First-principles data

With HSE06, we obtain for Co4VO6(PO4) (space group C2) a mean altermagnetic spin-splitting energy calculated with the HSE06 hybrid functional of 0.087 eV. Calculations on the (111) surface of A15 Nb3Ga (space group Pm-3n) with r2SCAN yield an E_vac − EF of 3.9 eV. Calculations on Sc6Ge (space group C2/c) with r2SCAN (remark: the magnetic order is undecided) yield a largest local moment of 0.27 Bohr magnetons, a μ_0M_s of 0.00 T, a magnitude of the spin polarisation P at the Fermi energy of 0.00 % and an energy of the lowest non-ferromagnetic order relative to the ferromagnetic state of -3 meV per magnetic atom. Calculations on Cs2Ag2ZnBi2 (space group C2/m) with r2SCAN yield an average volume per atom of 41 A^3/atom. Calculations on Sr3RuSb3 (space group P1) with r2SCAN yield an average volume per atom of 32 A^3/atom. Calculations on Mo2O5 (space group C2/c) with r2SCAN yield an average volume per atom of 12 A^3/atom. With PBEsol, we obtain for Co4AgZn5 (space group C2221) a bulk elastic modulus of 155 GPa. With r2SCAN, we obtain for Co2Pt (space group P-3m1) an enthalpy of formation of 0.0 eV per atom. With r2SCAN, we obtain for Co7P25 (space group R-3) a crystal density of 4.25 g cm⁻³, a ΔE vs. competing phases of 52 meV atom⁻¹, an E_coh per atom of 4.07 eV per atom and a N(EF) of 0.24 per eV per atom. With HSE06, we obtain for AgSbO3 (space group Fd-3m) a theoretical direct band gap of 2.12 eV and a theoretical Eg (with SOC) of 2.00 eV. In experiments on AgSbO3 (Fd-3m), the optical gap is 2.3 eV (at room temperature, by spectroscopic ellipsometry, on a polished pressed pellet) and the band gap is 2.3 eV (powder, spectroscopic ellipsometry). With r2SCAN+rVV10, we obtain for MnSb2Se5 (space group P3) a crystal density of 5.37 g cm⁻³, a ΔE vs. competing phases of 37 meV atom⁻¹, an E_coh per atom of 3.22 eV per atom and a N(EF) of 0.08 per eV per atom. Calculations on Rb2CuPd2S4 (space group Cmcm) with HSE06 yield a theoretical band-gap energy of 1.4 eV. Calculations on Ti5Si4 (space group P41212) with r2SCAN+DMFT at 600 K with a fixed double counting yield a share of the density of states projected onto magnetic ions at the poorer gap edge in dynamical mean-field theory (0 if there is no gap or a wide band sets it) of 0.00 %. With r2SCAN, we obtain for TiNbMn4SnSb(112) (space group P4/mmm) an E_vac − EF of 4.3 eV. With r2SCAN+U, we obtain for MnOs2O6 (space group P-31m) (remark: the magnetic order is undecided) a net magnetic moment μ of 0.1 μ_B/atom. Calculations on Fe6C (space group C2/m) with r2SCAN yield a crystal density of 7.54 g cm⁻³, a ΔE vs. competing phases of 95 meV atom⁻¹, an E_coh per atom of 4.99 eV per atom and a N(EF) of 0.43 per eV per atom. With r2SCAN+rVV10, we obtain for ZrSiSe4 (space group P21/c) an enthalpy of formation of -1.0 eV per atom. Calculations on Ag3As2 (space group P-1) with r2SCAN+rVV10 yield an average volume per atom of 19 A^3/atom. Calculations on AlP3O6N2 (space group C2) with the RPA on formation and cohesion (on r2SCAN's orbitals) yield an energy of formation from the elements within the RPA of -1.99 eV per atom and a cohesive energy in the random-phase approximation of 5.11 eV per atom. With r2SCAN+DMFT at 600 K with a fixed double counting, we obtain for VMnRu2 (space group Fm-3m) (double counting: fixed, bands: r2scan, kelvin: 600) a share of the density of states projected onto magnetic ions at the poorer gap edge in dynamical mean-field theory (0 if there is no gap or a wide band sets it) of 0.00 %. With r2SCAN, we obtain for Sr2La2O5 (space group P-3m1) an average volume per atom of 17 A^3/atom. Calculations on Ba3RuO5 (space group P4/mmm) with r2SCAN (remark: the magnetic order is undecided) yield a net magnetic moment μ of 0.2 μ_B/atom. With HSE06, we obtain for YMoO3 (space group R3c) a mean altermagnetic spin-splitting energy calculated with the HSE06 hybrid functional of 0.024 eV. Calculations on ZnBe3P2N6 (space group P1) with r2SCAN yield a G-modulus of 158 GPa and a tensile modulus of 382 GPa.